yttrium vanadate (P2/c) by HSE06 => average volume per atom 11.6 Å^3/atom [measured: YVO4 (I41/amd): volume 13.28 Å³/atom (diffraction)]
barium indium aluminum telluride (BaInAlTe4) (P4/nbm) by PBEsol => average volume per atom 36.0 Å^3/atom
hafnium zirconium sulfide (Hf2ZrS6) (Cm) by r2SCAN0 => average volume per atom 22.7 Å^3/atom
Mo-Pd compound MoPd4 (I4/m) by r2SCAN-L => average volume per atom 15.1 Å^3/atom
BrCl2Cs3 (P-3m1) by r2SCAN => average volume per atom 44.8 Å^3/atom
VNiSi (P63/mmc) by PET-OMat-S (machine-learned potential) => average volume per atom 12.0 Å^3/atom
As2Mg2O8Sr (R-3) by r2SCAN => average volume per atom 12.1 Å^3/atom
GeRu4Si (P4/mmm) by HISS => average volume per atom 14.6 Å^3/atom
Ga2Ge2Se5 (R3m) by rVV10 => average volume per atom 23.7 Å^3/atom
NOSrY (P4/mmm) by HSE06 => average volume per atom 15.8 Å^3/atom
Sc-Pd-Zn compound ScPd2Zn3 (P6/mmm) by HSE06 => average volume per atom 16.3 Å^3/atom
copper silver phosphide (CuAgP) (F-43m) by PBEsol => average volume per atom 15.6 Å^3/atom
CsAgF6 (R-3m), at 1.5 GPa by PBEsol => average volume per atom 16.8 Å^3/atom
AlGa2Ge2IrSc3 (Amm2) by r2SCAN+SOC => average volume per atom 17.4 Å^3/atom
magnesium cadmium mercury telluride (Mg2Cd2HgTe5) (Imm2), +0.8% biaxial strain in the (100) plane by PBEsol => average volume per atom 34.2 Å^3/atom
MgZn2S3 (P63mc) by HSE06 => average volume per atom 20.7 Å^3/atom
zincblende strontium monoxide (F-43m) by PET-OMat-S+D3(BJ) (machine-learned potential) => average volume per atom 21.8 Å^3/atom [measured: SrO (Fm-3m): volume 14.99 Å³/atom (diffraction)]
lanthanum rhodium carbide (LaRhC2) (Amm2) by HSE06 => average volume per atom 14.9 Å^3/atom
Rh-Cu-In compound RhCu2In (P4/mmm), -1.2% uniaxial strain along [001] by SevenNet-l3i5 (machine-learned potential) => average volume per atom 14.9 Å^3/atom
SrMn2Sb2 (P-3m1) by LDA (remark: not the ground state; doubtful) => average volume per atom 22.9 Å^3/atom
cesium scandium sulfide (CsScS2) (R-3m) by BLYP => average volume per atom 27.7 Å^3/atom
H2INaS (Pmma) by PET-OMat-S (machine-learned potential) => average volume per atom 25.3 Å^3/atom
zirconium tantalum niobium germanide (ZrTaNb2Ge2) (P4mm) by r2SCAN-L => average volume per atom 17.9 Å^3/atom
calcium lanthanum iron carbide (Ca3LaFe4C4) (I4mm) by SevenNet-0 (machine-learned potential) => average volume per atom 16.6 Å^3/atom
Ta10MoW (C2/m), -0.75% biaxial strain in the (001) plane by PBEsol => average volume per atom 17.1 Å^3/atom
Mg4S2Se3Zn (Imm2), -0.75% biaxial strain in the (001) plane by r2SCAN => average volume per atom 24.0 Å^3/atom
AgNaPo (P4/nmm) by r2SCAN => average volume per atom 27.4 Å^3/atom
magnesium mercury zinc sulfide (Mg2HgZnS4) (P3m1) by HISS => average volume per atom 22.5 Å^3/atom
AlB2-type TaB2 (P6/mmm) by LDA => average volume per atom 8.9 Å^3/atom [measured: volume 8.98 Å³/atom (diffraction)]
AsBiHf4Sb2Ti4 (Amm2) by OFR2 => average volume per atom 19.4 Å^3/atom
niobium ruthenium boride (Nb2Ru6B) (Fm-3m) by SevenNet-0 (machine-learned potential) => average volume per atom 14.1 Å^3/atom
CaPdSi (P4/nmm) by GAM => average volume per atom 20.4 Å^3/atom